Calculations on rocksalt KBr with HSE yield a theoretical VBM–CBM gap of 5.5 eV. Experiment gives it a band gap of 7.4 eV.

Calculations on cubic Ge1 Pt1 (F-43m, cubic) with MACE-MPA-0 (machine-learned potential) yield an energy difference ΔE with respect to the Pnma phase of 264.6 meV/atom.